Relaxed structures from a DFT study of Li on Si's site in ZrSiO4 (I41/amd)

They can include metastable forms and reference structures, such as a clean host or a free molecule. Learned potentials proposed many of the starting structures, and made any amorphous part.

A periodic cell (LiO64Si15Zr16, charge +3), relaxed in r2SCAN with forces of up to 0.43 eV/Å left:
96
Lattice="6.6226 -6.6226 5.988 6.6226 6.6226 5.988 -6.6226 -6.6226 5.988" pbc="T T T"
O -1.205 -1.656 2.678
O 1.217 -1.628 2.656
Zr 3.476 1.649 3.722
Si 0.015 -1.638 3.753
O 3.33 -2.878 4.165
O 3.317 -0.431 4.181
O 0.013 -2.857 4.824
O 0.062 -0.394 4.811
Zr -0.011 -4.962 5.243
Si 3.334 -1.663 5.247
O 2.096 1.65 5.54
O -4.556 -5.015 5.668
O -2.106 -4.969 5.702
O 4.543 -5.018 5.664
O 2.089 -4.947 5.686
O 4.544 1.659 5.665
O 2.11 -1.68 6.329
O 4.555 -1.649 6.322
Si -3.352 -4.979 6.747
Si 3.322 -5.003 6.729
Zr 6.693 -1.552 6.717
Si 3.284 1.661 6.694
Zr 0.012 -1.675 6.751
Zr 6.631 4.88 6.765
O 6.609 -3.651 6.934
O 0.012 -6.185 7.158
O 0.003 -3.739 7.17
O 6.613 0.467 7.182
O 6.63 2.871 7.172
O 6.454 -6.089 7.273
O 3.285 -6.193 7.835
O 3.446 -3.786 7.843
O 3.273 0.445 7.774
O 3.267 2.868 7.774
O -3.376 -6.175 7.859
O -3.384 -3.776 7.853
Zr -3.301 -8.298 8.232
Zr 3.32 -8.306 8.222
Si 0.02 -4.965 8.211
Li 5.289 -3.584 8.18
Zr 3.27 -1.597 8.232
O 6.78 -5.266 8.277
Si 6.617 1.667 8.268
O 1.228 -8.25 8.648
O 7.852 -1.638 8.638
O -1.215 -8.231 8.65
O 5.419 -1.763 8.658
O -1.209 -1.64 8.684
O 1.216 -1.642 8.69
O 5.745 -5.156 9.239
O -1.177 -4.975 9.314
O 1.215 -4.951 9.309
O 5.392 1.662 9.322
O 7.838 1.661 9.325
Si 0.007 -8.238 9.71
Zr 3.188 -5.022 9.728
Si 6.654 -1.687 9.732
Zr 9.926 1.646 9.734
Zr 3.31 1.652 9.741
Si -0.003 -1.634 9.771
O 3.319 -9.512 10.147
O 3.332 -2.91 10.146
O 3.329 -0.455 10.139
O 3.351 -7.067 10.158
O 9.951 -2.894 10.153
O 9.931 -0.446 10.151
O 0.003 -9.503 10.737
O 6.683 -2.973 10.733
O 0.027 -7.038 10.803
O 0.001 -2.883 10.818
O 6.615 -0.475 10.804
O -0.001 -0.441 10.893
Zr 0.007 -11.556 11.177
Si 3.347 -8.297 11.223
Si 3.324 -1.679 11.22
Si 9.942 -1.667 11.226
Zr 0.005 -4.954 11.259
Zr 6.611 -4.981 11.394
O 4.522 -4.98 11.578
O 2.086 -4.988 11.653
O 2.121 -8.269 12.285
O 4.559 -8.302 12.305
O 2.098 -1.662 12.295
O 4.544 -1.675 12.293
O 8.714 -1.67 12.288
O 11.161 -1.66 12.31
Si 3.325 -4.977 12.711
Zr 6.635 -1.636 12.721
O 6.626 -6.178 13.177
O 6.615 -3.749 13.172
O 3.338 -6.191 13.781
O 3.329 -3.757 13.776
Zr 3.334 -8.273 14.227
Si 6.621 -4.961 14.258
O 5.399 -4.97 15.305
O 7.847 -4.974 15.302

A periodic cell (LiO64Si15Zr16, charge +2, atomic moments summing to 0.9 μB), relaxed in r2SCAN with forces of up to 0.54 eV/Å left:
96
Lattice="6.6226 -6.6226 5.988 6.6226 6.6226 5.988 -6.6226 -6.6226 5.988" pbc="T T T"
O -1.189 -1.626 2.62
O 1.212 -1.619 2.616
Si 0.013 -1.64 3.725
Zr 3.392 1.631 3.711
O 3.335 -2.905 4.177
O 3.325 -0.464 4.165
O 0.009 -2.877 4.779
O 0.049 -0.432 4.793
Zr 0.004 -4.97 5.236
Si 3.344 -1.684 5.248
O -4.544 -5.059 5.633
O -2.091 -4.996 5.645
O 2.08 1.641 5.558
O 4.535 1.635 5.642
O 2.137 -4.98 5.662
O 4.632 -5.039 5.727
O 2.117 -1.687 6.324
O 4.577 -1.7 6.317
Si -3.315 -5.001 6.71
Si 3.349 -5.019 6.739
Zr 0.014 -1.653 6.725
Zr 6.692 -1.574 6.731
Si 3.275 1.638 6.678
Zr 6.635 4.775 6.752
O 0.015 -6.195 7.138
O 0.015 -3.745 7.148
O 6.633 2.808 7.147
O 6.823 -4.055 7.17
O 6.609 0.408 7.161
O -3.334 -6.201 7.812
O 3.307 -6.222 7.823
O -3.297 -3.775 7.781
O 3.418 -3.775 7.8
O 3.297 0.417 7.764
O 3.289 2.846 7.769
O 7.154 -5.155 8.065
Zr -3.287 -8.307 8.229
Zr 3.304 -8.313 8.226
Si 0.019 -4.975 8.204
Li 5.279 -3.713 8.217
Zr 3.265 -1.644 8.231
Si 6.626 1.611 8.25
O 5.445 -1.832 8.622
O 7.853 -1.647 8.634
O -1.209 -8.304 8.671
O 1.226 -8.323 8.662
O -1.206 -1.617 8.692
O 1.218 -1.621 8.692
O 7.808 -4.764 9.194
O -1.201 -4.99 9.283
O 1.216 -4.973 9.291
O 5.396 1.638 9.288
O 7.841 1.631 9.312
O 5.313 -4.982 9.475
Si 0.013 -8.3 9.733
Si 6.654 -1.678 9.73
Zr 3.33 1.624 9.696
Zr 9.921 1.626 9.735
Zr 3.29 -5.047 9.793
Si 0.002 -1.636 9.772
O 3.338 -9.551 10.147
O 3.3 -2.904 10.148
O 9.952 -2.896 10.136
O 3.352 -0.47 10.129
O 3.311 -7.119 10.162
O 9.955 -0.453 10.171
O 0.026 -7.073 10.799
O 0.001 -2.899 10.798
O 6.661 -2.88 10.809
O 6.6 -0.439 10.767
O 0.016 -9.502 10.854
O 0.009 -0.452 10.932
Zr 0.032 -11.579 11.06
Si 3.339 -8.336 11.227
Zr -0.004 -4.994 11.183
Zr 6.534 -4.979 11.201
Si 3.318 -1.686 11.22
Si 9.951 -1.684 11.226
O 2.056 -5.011 11.674
O 4.503 -4.999 11.733
O 2.111 -8.333 12.295
O 4.553 -8.305 12.305
O 2.085 -1.665 12.286
O 4.531 -1.681 12.304
O 8.729 -1.671 12.296
O 11.178 -1.691 12.299
Zr 6.632 -1.671 12.711
Si 3.261 -4.994 12.763
O 6.622 -6.207 13.123
O 6.607 -3.751 13.121
O 3.268 -6.214 13.827
O 3.254 -3.767 13.82
Zr 3.346 -8.301 14.23
Si 6.612 -4.978 14.162
O 7.833 -4.982 15.244
O 5.408 -4.974 15.265

A periodic cell (LiO64Si15Zr16, charge -2, atomic moments summing to 0.8 μB), relaxed in r2SCAN with forces of up to 0.25 eV/Å left:
96
Lattice="6.6226 -6.6226 5.988 6.6226 6.6226 5.988 -6.6226 -6.6226 5.988" pbc="T T T"
O -1.213 -1.682 2.679
O 1.227 -1.674 2.674
Si 0.008 -1.669 3.745
Zr 3.224 1.638 3.795
O 3.332 -2.902 4.193
O 3.32 -0.471 4.179
O 0.012 -2.904 4.805
O 0.01 -0.487 4.847
Zr 0.014 -4.974 5.256
Si 3.316 -1.677 5.254
O -4.518 -5.025 5.676
O -2.086 -4.978 5.685
O 2.114 -4.974 5.686
O 4.546 -5.035 5.684
O 4.561 1.642 5.705
O 2.105 1.645 5.771
O 2.098 -1.676 6.325
O 4.532 -1.655 6.317
Zr 6.634 -1.749 6.697
Zr 0.01 -1.649 6.746
Zr 6.632 4.901 6.714
Si -3.311 -4.988 6.762
Si 3.336 -4.988 6.765
Si 3.351 1.64 6.779
O 6.638 -3.682 6.948
O 6.622 -6.269 7.118
O 0.012 -6.186 7.153
O 0.011 -3.753 7.166
O 6.633 0.411 7.174
O 6.632 2.852 7.193
O -3.313 -6.22 7.809
O 3.325 -6.217 7.815
O -3.315 -3.753 7.807
O 3.334 -3.753 7.809
O 3.354 0.416 7.847
O 3.364 2.868 7.845
Si 0.009 -4.974 8.249
Zr 3.334 -1.687 8.244
Si 6.633 1.613 8.246
Zr -3.307 -8.282 8.251
Zr 3.326 -8.28 8.251
Li 6.611 -4.837 8.273
O -1.217 -8.236 8.628
O 1.236 -8.232 8.627
O -1.215 -1.674 8.666
O 1.235 -1.669 8.668
O 5.405 -1.683 8.673
O 7.86 -1.682 8.672
O -1.215 -4.983 9.305
O 1.232 -4.978 9.309
O 5.414 1.632 9.325
O 7.849 1.631 9.327
O 5.328 -4.988 9.481
O 7.928 -4.998 9.474
Si 0.01 -8.242 9.682
Si 0.01 -1.659 9.734
Si 6.633 -1.672 9.725
Zr 3.314 1.636 9.749
Zr 3.413 -4.984 9.787
Zr 9.95 1.634 9.753
O 3.313 -9.523 10.178
O 3.318 -7.092 10.17
O 3.295 -2.877 10.169
O 9.964 -2.878 10.169
O 3.328 -0.447 10.173
O 9.941 -0.448 10.172
O 0.013 -9.496 10.672
O 0.01 -7.059 10.783
O 0.009 -2.891 10.801
O 6.637 -2.855 10.829
O 0.005 -0.447 10.797
O 6.633 -0.438 10.792
Zr 6.624 -4.986 11.12
Si 3.328 -8.3 11.243
Zr 0.003 -4.999 11.218
Si 3.315 -1.667 11.238
Si 9.95 -1.667 11.237
Zr 0.013 -11.529 11.274
O 2.08 -4.981 11.688
O 4.529 -4.98 11.765
O 2.113 -8.281 12.306
O 4.546 -8.299 12.313
O 2.094 -1.667 12.307
O 4.53 -1.674 12.305
O 8.735 -1.672 12.305
O 11.168 -1.667 12.309
Zr 6.633 -1.673 12.707
Si 3.286 -4.982 12.771
O 6.633 -6.209 13.175
O 6.636 -3.728 13.175
O 3.282 -6.207 13.839
O 3.268 -3.755 13.836
Zr 3.308 -8.308 14.233
Si 6.632 -4.968 14.217
O 5.399 -4.967 15.282
O 7.864 -4.972 15.284

A periodic cell (LiO168Si41Zr42, charge -3), relaxed in r2SCAN:
252
Lattice="-13.2452 0 5.988 -6.6226 -13.2452 0 3.3113 3.3113 14.9701" pbc="T T T"
O -4.511 -8.258 0.315
Si -3.31 -4.967 0.75
O -6.622 -12.889 1.008
O -6.622 -10.292 1.007
O -9.944 -12.823 1.814
O -3.304 -6.185 1.823
O -3.318 -3.748 1.821
Li -6.625 -11.587 2.245
Si -6.622 -4.973 2.237
Zr -3.294 -1.64 2.243
O -7.852 -8.267 2.678
O -5.39 -8.266 2.678
O -5.4 -1.66 2.666
O -1.232 -1.668 2.676
O -12.039 -11.59 3.33
O -7.841 -4.961 3.316
O -5.404 -4.962 3.316
O -7.924 -11.588 3.485
Si -6.621 -8.272 3.729
Zr -9.933 -4.971 3.74
Zr -3.312 -4.968 3.736
Si -6.615 -1.658 3.741
Zr -9.828 -11.591 3.791
O -9.953 -9.477 4.179
O -9.935 -7.044 4.181
O -3.306 -7.042 4.182
O -9.924 -2.882 4.157
O -3.315 -2.893 4.179
O -3.331 -0.459 4.178
O -13.244 -9.489 4.817
O -6.621 -9.451 4.839
O -13.238 -7.05 4.816
O -6.622 -7.039 4.8
O -6.615 -2.878 4.812
O -0.001 -0.481 4.837
O -6.621 -0.443 4.818
Zr -6.626 -11.588 5.106
Zr -13.23 -11.588 5.229
Si -9.939 -8.267 5.247
Zr -6.621 -4.972 5.234
Si -9.924 -1.663 5.233
Si -3.318 -1.669 5.245
Zr -13.244 -4.947 5.257
O -17.728 -11.589 5.644
O -15.313 -11.589 5.676
O -11.178 -11.588 5.707
O -11.147 -4.966 5.664
O -8.711 -4.96 5.667
O -4.532 -4.969 5.669
O -2.089 -4.968 5.67
O -8.723 -11.589 5.77
O -15.323 -8.271 6.302
O -11.156 -8.267 6.325
O -8.724 -8.266 6.326
O -4.519 -8.265 6.329
O -11.135 -1.676 6.301
O -8.701 -1.664 6.3
O -4.536 -1.668 6.322
O -2.103 -1.669 6.324
Si -16.543 -11.588 6.749
Zr -13.248 -8.282 6.741
Zr -6.621 -8.297 6.726
Si -9.932 -4.96 6.739
Si -3.311 -4.969 6.736
Zr -6.627 -1.649 6.739
Zr -13.247 -1.545 6.69
Si -9.963 -11.588 6.776
O -13.245 -3.762 7.149
O -13.243 -10.366 7.171
O -6.631 -10.345 7.177
O -13.242 -6.2 7.171
O -6.629 -6.189 7.156
O -6.625 -3.747 7.16
O -6.622 0.432 7.171
O -0.007 0.412 7.176
O -16.542 -10.357 7.803
O -9.971 -10.364 7.849
O -9.936 -6.181 7.811
O -3.307 -6.186 7.812
O -3.316 -3.75 7.809
O -9.926 -3.746 7.814
O -9.92 0.425 7.801
O -3.35 0.433 7.847
Si -13.256 -11.589 8.242
Si -6.63 -11.589 8.206
Zr -16.572 -8.294 8.236
Zr -9.934 -8.277 8.242
Si -13.245 -4.962 8.226
Si -6.628 -4.971 8.226
Zr -3.314 -1.653 8.239
Zr -9.952 -1.636 8.232
Zr -3.311 -8.28 8.255
O -14.465 -8.272 8.661
O -12.024 -8.274 8.671
O -7.848 -8.269 8.665
O -5.401 -8.27 8.667
O -12.013 -1.668 8.665
O -7.846 -1.665 8.655
O -5.406 -1.661 8.665
O -1.225 -1.665 8.662
O -14.456 -11.59 9.322
O -12.024 -11.589 9.31
O -14.463 -4.972 9.306
O -12.026 -4.975 9.306
O -7.844 -4.97 9.303
O -5.406 -4.971 9.293
O -1.224 1.654 9.3
O 1.215 1.656 9.289
O -18.572 -11.589 9.47
Si -13.25 -8.274 9.734
Si -6.625 -8.277 9.731
Zr -9.939 -4.962 9.728
Zr -3.31 -4.968 9.72
Si -13.245 -1.661 9.715
Si -6.631 -1.659 9.729
Si -0.001 -1.658 9.725
Zr -3.319 1.658 9.744
Zr -16.67 -11.587 9.775
O -3.314 -2.869 10.147
O -16.538 -9.476 10.169
O -9.929 -9.493 10.171
O -9.932 -7.054 10.161
O -3.308 -7.056 10.164
O -9.931 -2.891 10.169
O -9.915 -0.455 10.165
O -3.311 -0.436 10.167
O -13.242 -9.489 10.811
O -6.631 -9.5 10.796
O -13.247 -7.055 10.807
O -6.629 -7.054 10.798
O -13.245 -2.894 10.786
O -6.632 -2.88 10.799
O -6.622 -0.445 10.806
O -0.004 -0.439 10.795
Zr -13.27 -11.589 11.211
Si -16.55 -8.266 11.238
Si -9.928 -8.272 11.237
Zr -13.247 -4.96 11.223
Zr -6.623 -4.971 11.222
Si -9.929 -1.665 11.233
Si -3.311 -1.659 11.232
Zr -0.003 1.656 11.206
Si -3.309 -8.274 11.257
O -4.534 -4.927 11.614
O -2.088 -4.926 11.613
O 2.085 1.614 11.614
O -15.313 -11.588 11.696
O -11.155 -4.973 11.654
O -8.717 -4.969 11.652
O -2.097 1.65 11.654
O -4.538 1.654 11.654
O -17.771 -11.589 11.757
O -15.331 -8.267 12.313
O -11.152 -8.271 12.303
O -8.711 -8.272 12.309
O -4.554 -8.272 12.284
O -11.143 -1.667 12.312
O -8.709 -1.665 12.309
O -4.535 -1.659 12.296
O -2.087 -1.658 12.295
Zr -13.244 -8.279 12.73
Zr -6.601 -8.281 12.737
Si -9.935 -4.971 12.726
Si -3.31 -4.939 12.687
Zr -6.62 -1.654 12.725
Zr 0.001 -1.655 12.72
Zr -13.246 -1.634 12.71
Si -3.318 1.648 12.726
Si -9.908 1.657 12.761
O -6.635 -10.381 13.133
O -6.634 -6.176 13.138
O -13.239 -3.745 13.143
O -6.631 -3.744 13.141
O -0.008 0.431 13.136
O -13.232 -10.365 13.155
O -13.236 -6.186 13.15
O -6.614 0.432 13.153
O -3.311 -6.178 13.693
O -16.518 -10.365 13.834
O -9.94 -10.373 13.793
O -9.938 -6.19 13.797
O -9.934 -3.753 13.798
O -3.311 -3.723 13.754
O -9.895 0.431 13.831
O -3.317 0.428 13.796
Zr -9.927 -8.283 14.23
Si -13.238 -4.961 14.215
Si -6.632 -4.962 14.217
Zr -9.935 -1.659 14.227
Zr -3.309 -1.678 14.238
Si -0.01 1.65 14.211
Si -6.614 1.655 14.218
Zr -3.307 -8.279 14.354
O -12.024 -8.277 14.647
O -5.448 -8.279 14.623
O -12.023 -1.664 14.649
O -5.408 -1.656 14.643
O -1.215 -1.65 14.643
O -14.461 -8.272 14.651
O -7.861 -8.279 14.664
O -7.842 -1.666 14.65
O -14.461 -4.964 15.28
O -12.022 -4.963 15.292
O -7.857 -4.965 15.282
O -5.422 -4.948 15.285
O 1.199 1.636 15.281
O -7.829 1.655 15.292
O -5.396 1.653 15.293
O -1.234 1.652 15.278
Si -13.242 -8.277 15.723
Si -6.627 -8.28 15.734
Zr -3.31 -5.078 15.674
Zr -9.928 -4.975 15.724
Si -6.622 -1.664 15.72
Zr -9.935 1.655 15.719
Zr -3.305 1.654 15.72
O -9.944 -9.498 16.146
O -9.944 -7.062 16.147
O -9.934 -2.883 16.144
O -3.311 -2.861 16.129
O -9.935 -0.451 16.143
O -16.556 -9.495 16.16
O -3.314 -0.424 16.151
O -13.239 -9.502 16.784
O -13.239 -7.051 16.783
O -6.634 -7.047 16.784
O -13.242 -2.878 16.785
O -6.626 -2.878 16.795
O -6.617 -0.439 16.785
Si -9.933 -8.28 17.229
Zr -13.242 -4.968 17.211
Zr -6.603 -4.987 17.218
Si -9.934 -1.665 17.22
Zr -6.619 1.656 17.21
O -11.148 -4.962 17.642
O -8.712 -4.959 17.638
O -8.711 1.613 17.605
O -4.526 1.654 17.641
O -15.312 -8.274 18.274
O -11.17 -8.279 18.283
O -11.158 -1.668 18.283
O -8.71 -1.664 18.284
Zr -13.259 -8.279 18.729
Si -9.926 -4.958 18.716
Si -9.936 1.626 18.675
O -13.233 -6.174 19.125
O -13.237 -3.743 19.128
O -6.613 2.862 19.124
O -9.937 0.409 19.742
O -9.936 2.867 19.68
Si -13.234 -4.961 20.205
O -12.029 -1.663 20.631

A periodic cell (LiO168Si41Zr42, charge -1, atomic moments summing to 1.7 μB), relaxed in r2SCAN with forces of up to 0.12 eV/Å left:
252
Lattice="-13.2452 0 5.988 -6.6226 -13.2452 0 3.3113 3.3113 14.9701" pbc="T T T"
O -4.521 -8.26 0.306
Si -3.313 -4.978 0.744
O -6.62 -12.956 0.955
O -6.643 -10.285 0.963
O -9.954 -12.822 1.822
O -3.311 -6.195 1.817
O -3.318 -3.758 1.817
Li -6.471 -11.52 2.187
Si -6.626 -4.967 2.238
Zr -3.316 -1.662 2.233
O -1.224 -1.671 2.65
O -7.856 -8.276 2.657
O -5.402 -8.285 2.663
O -5.403 -1.653 2.669
O -12.061 -11.599 3.32
O -7.902 -11.643 3.329
O -7.844 -4.967 3.317
O -5.408 -4.966 3.316
Si -6.63 -8.288 3.717
Zr -9.934 -4.973 3.738
Zr -3.317 -4.977 3.732
Si -6.623 -1.66 3.741
Zr -9.996 -11.593 3.777
O -9.932 -9.503 4.169
O -9.938 -7.062 4.164
O -3.318 -7.053 4.172
O -9.925 -2.883 4.159
O -3.312 -2.881 4.16
O -3.308 -0.443 4.165
O -13.247 -9.513 4.809
O -6.665 -9.504 4.793
O -13.242 -7.075 4.808
O -6.621 -7.069 4.8
O -6.624 -2.882 4.809
O -6.627 -0.442 4.814
O -0.058 -0.45 4.803
Zr -13.271 -11.601 5.247
Zr -6.542 -11.597 5.189
Si -9.937 -8.28 5.237
Zr -13.247 -4.999 5.233
Zr -6.627 -4.979 5.229
Si -9.933 -1.669 5.24
Si -3.313 -1.665 5.235
O -17.767 -11.588 5.646
O -15.344 -11.59 5.679
O -11.169 -11.594 5.678
O -8.718 -11.592 5.662
O -11.157 -4.973 5.662
O -8.719 -4.971 5.659
O -4.536 -4.966 5.656
O -2.094 -4.962 5.658
O -15.33 -8.291 6.301
O -11.158 -8.288 6.308
O -8.721 -8.273 6.312
O -4.535 -8.286 6.315
O -11.15 -1.706 6.307
O -8.71 -1.662 6.308
O -4.535 -1.657 6.304
O -2.1 -1.669 6.313
Si -16.576 -11.595 6.749
Si -9.925 -11.589 6.734
Zr -13.251 -8.308 6.736
Zr -6.63 -8.294 6.726
Si -9.937 -4.969 6.735
Si -3.316 -4.963 6.725
Zr -13.249 -1.752 6.725
Zr -6.627 -1.663 6.734
O -6.633 -6.195 7.146
O -6.631 -3.755 7.149
O -13.248 -10.387 7.159
O -6.613 -10.359 7.168
O -13.246 -6.233 7.159
O -13.249 -3.815 7.16
O -6.627 0.424 7.159
O 0.014 0.424 7.168
O -16.572 -10.371 7.811
O -9.934 -10.37 7.809
O -9.939 -6.193 7.803
O -3.315 -6.181 7.798
O -9.934 -3.754 7.811
O -3.32 -3.743 7.797
O -9.948 0.417 7.799
O -3.311 0.436 7.807
Si -13.249 -11.604 8.239
Zr -16.574 -8.299 8.232
Zr -9.938 -8.282 8.232
Zr -3.314 -8.272 8.243
Si -13.248 -5.024 8.238
Si -6.632 -4.976 8.219
Zr -9.938 -1.648 8.235
Zr -3.314 -1.646 8.23
Si 0.012 1.655 8.223
O -14.47 -8.292 8.656
O -12.029 -8.295 8.661
O -7.847 -8.279 8.655
O -5.406 -8.273 8.659
O -12.032 -1.674 8.651
O -7.843 -1.666 8.651
O -5.406 -1.656 8.652
O -1.22 -1.654 8.654
O -14.451 -11.601 9.315
O -12.013 -11.596 9.296
O -14.469 -4.994 9.304
O -12.028 -4.999 9.305
O -7.849 -4.974 9.295
O -5.41 -4.971 9.283
O -1.211 1.655 9.299
O 1.23 1.66 9.307
O -18.571 -11.64 9.506
Zr -9.933 -11.585 9.725
Si -13.252 -8.288 9.729
Si -6.628 -8.277 9.728
Zr -9.937 -4.969 9.727
Zr -3.315 -4.948 9.704
Si -13.254 -1.662 9.717
Si -6.626 -1.657 9.725
Si 0.002 -1.653 9.724
Zr -16.625 -11.594 9.778
O -3.317 -7.036 10.149
O -3.315 -2.853 10.136
O -16.547 -9.488 10.166
O -9.931 -9.497 10.156
O -9.936 -7.06 10.153
O -9.939 -2.889 10.162
O -9.912 -0.456 10.16
O -3.311 -0.424 10.15
O -13.245 -9.5 10.809
O -6.628 -9.497 10.8
O -13.252 -7.065 10.8
O -6.634 -7.053 10.793
O -13.245 -2.884 10.788
O -6.632 -2.877 10.794
O -6.62 -0.443 10.803
O 0.006 -0.434 10.796
Si -16.557 -8.273 11.232
Si -9.935 -8.277 11.229
Si -3.32 -8.25 11.235
Zr -13.246 -4.972 11.224
Zr -6.63 -4.966 11.212
Si -9.931 -1.667 11.231
Si -3.314 -1.642 11.222
Zr -6.63 1.652 11.214
Zr -0.004 1.659 11.22
O -8.719 -4.968 11.647
O -4.54 -4.896 11.6
O -2.09 -4.897 11.602
O -4.532 1.659 11.648
O -2.093 1.658 11.648
O -15.307 -11.591 11.689
O -11.157 -4.971 11.651
O 2.091 1.675 11.67
O -17.75 -11.581 11.774
O -15.34 -8.268 12.308
O -11.156 -8.277 12.299
O -8.718 -8.276 12.303
O -4.552 -8.243 12.287
O -8.715 -1.665 12.308
O -11.156 -1.646 12.298
O -4.535 -1.644 12.29
O -2.09 -1.644 12.288
Zr -13.248 -8.283 12.725
Zr -6.622 -8.277 12.728
Si -9.937 -4.967 12.722
Si -3.315 -4.888 12.662
Zr -6.622 -1.652 12.721
Zr -0.005 -1.658 12.717
Zr -13.251 -1.648 12.719
Si -3.314 1.658 12.72
Si -9.88 1.66 12.778
O -6.635 -10.375 13.146
O -13.241 -6.186 13.141
O -6.628 -6.177 13.132
O -13.24 -3.745 13.139
O -6.636 -3.74 13.135
O -0.01 0.431 13.136
O -13.242 -10.368 13.159
O -6.62 0.434 13.155
O -3.317 -6.132 13.668
O -16.5 -10.362 13.846
O -9.935 -10.367 13.793
O -9.937 -6.186 13.795
O -9.936 -3.748 13.794
O -3.315 -3.699 13.757
O -9.882 0.436 13.843
O -3.313 0.441 13.795
Zr -9.937 -8.278 14.222
Si -13.241 -4.964 14.21
Si -6.636 -4.96 14.207
Zr -9.932 -1.653 14.227
Zr -3.314 -1.652 14.231
Si -0.01 1.646 14.213
Si -6.62 1.655 14.225
Zr -3.328 -8.152 14.256
O -14.467 -8.27 14.649
O -12.03 -8.279 14.647
O -5.437 -8.283 14.626
O -12.021 -1.657 14.644
O -7.844 -1.66 14.649
O -1.217 -1.652 14.638
O -5.408 -1.648 14.642
O -7.857 -8.271 14.662
O -14.464 -4.964 15.273
O -12.025 -4.964 15.287
O -7.853 -4.971 15.283
O -5.423 -4.946 15.275
O 1.205 1.614 15.284
O -7.829 1.655 15.313
O -5.399 1.655 15.296
O -1.229 1.652 15.287
Si -13.249 -8.276 15.722
Si -6.623 -8.284 15.728
Zr -9.934 -4.969 15.717
Zr -3.313 -5.024 15.665
Si -6.624 -1.654 15.717
Zr -9.926 1.667 15.744
Zr -3.315 1.657 15.715
O -9.953 -9.5 16.143
O -9.953 -7.06 16.146
O -9.933 -2.876 16.143
O -3.314 -2.856 16.129
O -16.563 -9.479 16.16
O -9.936 -0.432 16.163
O -3.314 -0.42 16.151
O -13.252 -9.497 16.793
O -13.248 -7.051 16.785
O -6.624 -7.067 16.806
O -13.241 -2.872 16.783
O -6.626 -2.873 16.79
O -6.624 -0.436 16.791
Si -9.967 -8.281 17.215
Zr -13.244 -4.965 17.204
Zr -6.61 -4.97 17.202
Si -9.935 -1.66 17.22
Zr -6.618 1.658 17.22
O -11.15 -4.971 17.635
O -8.709 -4.98 17.636
O -4.531 1.657 17.64
O -8.714 1.67 17.659
O -11.181 -8.283 18.291
O -15.336 -8.245 18.276
O -11.154 -1.667 18.292
O -8.716 -1.667 18.292
Zr -13.271 -8.278 18.723
Si -9.93 -4.982 18.706
Si -9.935 1.676 18.732
O -13.249 -6.179 19.122
O -13.234 -3.744 19.126
O -6.623 2.866 19.141
O -9.938 0.43 19.778
O -9.934 2.914 19.792
Si -13.239 -4.964 20.2
O -12.024 -1.667 20.632
